Simulation summary

formula & symmetry & measured & functional & calculated VBM–CBM gap [eV] \\
\hline
CdGeO$_{3}$ & #15 & - & hybrid DFT (HSE06) & 3.32 \\
MgZr3 & Pm-3m & - & hybrid DFT (HSE06) & 0.00 \\
MgGe(BO$_{3}$)$_{2}$ & #148 & - & hybrid DFT (HSE06) & 6.56 \\
Ba$_{5}$PbTa$_{36}$O$_{96}$ & #5 & - & hybrid DFT (HSE06) & 3.81 \\
AgZn$_{2}$GaSe$_{4}$ & #121 & - & hybrid DFT (HSE06) & 1.77 \\
wurtzite CdS & P63mc & band gap 2.5 eV (wurtzite, bulk) & hybrid DFT (HSE06) & 2.18 \\
Bi$_{2}$Zr$_{4}$O$_{11}$ & #15 & - & an optimally tuned hybrid with spin-orbit coupling & 4.50 \\
CsCuMgS2 & Cmme & - & hybrid DFT (HSE06) & 3.42 \\
Ra3La4O9 & Cc & - & hybrid DFT (HSE06) & 5.07 \\
La$_{24}$Al$_{7}$VO$_{48}$ & #8 & - & hybrid DFT (HSE06) & 3.06 \\
CaBiO$_{2}$Cl & #11 & - & DD-r²SCANH with spin-orbit coupling & 5.45 \\
Ca$_{3}$PbSe$_{4}$ & #47 & - & hybrid DFT (HSE06) & 2.41 \\
monoclinic GeP & #12 & band gap 0.9 eV & DD-r²SCANH with spin-orbit coupling & 1.11 \\
columbite-type CdV$_{2}$O$_{6}$ & - & - & hybrid DFT (HSE06) & 3.69 \\
cubic double perovskite Ba$_{2}$MgWO$_{6}$ & - & - & r²SCANh & 4.18 \\
AgScSe$_{2}$ & #156 & - & r²SCAN+rVV10 & 1.38 \\
Ti$_{4}$Cd$_{2}$N & #227 & - & r²SCAN+rVV10 & 0.00 \\
B2 ScIr & Pm-3m & - & r²SCAN+rVV10 & 0.00 \\
Cd$_{3}$BeTe$_{4}$ & #121 & - & hybrid DFT (HSE06) & 2.04 \\
KNb4Sb5O18 & Cm & - & hybrid DFT (HSE06) & 3.50 \\
Mo2SeS3 & P3m1 & Mo2SeS3 (alloy, P63/mmc): optical gap 1.79 eV (1 layer, photoluminescence) & DD-RSH-CAM with spin-orbit coupling & 1.19 \\
Ca$_{2}$BiScO$_{6}$ & #14 & - & hybrid DFT (HSE06) & 3.73 \\
ordered CdTe$_{0.5}$Se$_{0.5}$ & #122 & - & hybrid DFT (HSE06) & 1.46 \\
PtGeSb & #10 & - & DFT (r2SCAN) & 0.00 \\